DFT results

Mg2ScCu (I4/mmm, #139) by HSE (remark: without LO-TO splitting) => highest zone-center phonon 256 cm-1
2H-ScCuO2 (P63/mmc), +2.25% shear strain between [0001] and [11-20] by GGA-PBEsol => computed smallest direct gap 2.346 eV [observed: unstrained ScCuO2 (3-layer polytype, R-3m): optical gap 3.88 eV (powder, UV-vis absorption spectra)]
Pb4ZnSSe4 (R3m, #160) by PBE0 => computed band gap 1.86 eV
MgCN2 (P6_3/mmc, #194), [1-100]–[11-20] shear strain: +1.5% by r²SCAN => energy relative to the unstrained cell 0.425 meV/atom, shear stress 0.833 GPa
TiNbGe2As2 (P4mm, #99) by HSE => volume 16.5 Å³/atom
HfZrTi2Ni4Ge4 (Pm, #6), [010]–[001] shear strain: +1.12% by HSE => computed smallest direct gap 0.783 eV, energy relative to the unstrained cell 0.571 meV/atom, shear stress 1.047 GPa
rock-salt BaO (Fm-3m), at 4 GPa by r²SCAN (remark: without LO-TO splitting) => highest zone-center phonon 130 cm-1 [observed: BaO (Fm-3m) at ambient pressure: highest zone-centre phonon 146 cm⁻¹ (infrared TO mode)]
In2Te5(I) (Cc, #9) by rVV10 => shear modulus (Hill average) 9.28 GPa, Young's modulus (Hill average) 24.25 GPa, Poisson's ratio (Hill average) 0.307
tetragonal zircon BiVO4 by revTPSS => volume 14.5 Å³/atom [observed: volume 14.63 Å³/atom (diffraction)]
Nb2CuCS2 (P3m1, #156), at p = 10 GPa by HSE => lowest optical phonon at the zone centre (negative if imaginary) 97.76 cm⁻¹
Ag2AuIn (P4/mmm, #123) by PET-OMat-S (machine-learned potential) => lowest optical phonon at the zone centre (negative if imaginary) 61.58 cm⁻¹
TeO2 (C2/c) by BEEF-vdW (remark: doubtful: it relaxed to a cell whose proportions differ from the given one's by over 8%) => volume 17.6 Å³/atom [observed: TeO2 (P41212): volume 14.70 Å³/atom (diffraction)]
Be2SiGeP3Sb (P1, #1) by r²SCAN => electron effective mass 0.29 m_e
TiAuAl (F-43m) by GGA-PBEsol (remark: doubtful) => static dielectric constant 29.2
Mg2NiO3 (Immm), -1.5% uniaxial strain along [100], other dimensions held by PBE0-1/3 => magnetic moment 0.00 μB/atom
AgIn2NiBiSb (C2, #5), at p = 2 GPa by r²SCAN => density of states within about 0.2 eV of the Fermi level 0.448 states/eV per atom
RbZnP (P-6m2, #187) by LDA => volume 24.3 Å³/atom
ZrVAg (P4/nmm, #129), at p = 2.5 GPa by HSE => density of states within about 0.2 eV of the Fermi level 0.610 states/eV per atom
Ti3RuCd2 (P4/mmm, #123) by vdW-DF => density of states within about 0.2 eV of the Fermi level 0.943 states/eV per atom, spin polarisation near the Fermi level -8.26 %, largest spin moment on one atom 0.877 μB
Sc2GaZr3N6 (C2/m) by r²SCAN => mean distance from Sc to its 6 nearest neighbours 2.278 Å, mean distance from Ga to its 6 nearest neighbours 2.219 Å
ScAlN2 (P-4m2), +1% biaxial strain in the (110) plane by r²SCAN => energy relative to the unstrained cell 1.196 meV/atom, mean in-plane stress, positive in tension 1.607 GPa
YLuTa2O8 (C2) by MACE-MPA-0 (machine-learned potential) => volume 12.3 Å³/atom
RuWP2 (P63/mmc) by HSE => formation energy -0.50 eV/atom
Mg4ZnO5 (Immm, #71), at p = 8 GPa by B3LYP => computed smallest direct gap 6.277 eV